| Compound | Symmetry | Theory | Volume [Å³ per atom] | experiment |
|---|---|---|---|---|
| orthorhombic MnO (manganese oxide) | No. 45 | r²SCAN+U | 13.9 | MnO (Fm-3m): volume = 10.96 Å³/atom (diffraction) |